HSE06 run on SD-Li2PO2N finished: computed Eg (direct) = 7.60 eV
r2SCAN run on Ti3O2F [#123] finished: computed bandgap = 0.00 eV
r2SCAN, for the best-conducting or the mean polarisation run on SrPtGe [Pnma] finished: energy of the first plasmon for the polarisation of highest conductivity or averaged over polarisations = 13.49 eV
HSE06 run on GaOBr [#29] finished: computed bandgap = 3.30 eV
r2SCAN run on NbS2Cl2 [#12] finished: volume per atom = 23.1 Å^3/atom [lab value: volume = 21.75 Å³/atom (diffraction)]
r2SCAN+rVV10 run on BaCu5AgP2 [#123] finished: volume per atom = 16.5 Å^3/atom
r2SCAN run on TiTa8 [#139] finished: bandwidth of hyperbolic dispersion = 0.00 eV, C* = 14, L* = 69, colour coordinate a* = 14, b* = -1, lowest of the three principal plasma energies = 6.30 eV
r2SCAN+rVV10 run on ZrSb2 [#129] finished: volume per atom = 24.3 Å^3/atom [lab value: ZrSb2 (Pnnm): volume = 24.13 Å³/atom (diffraction)]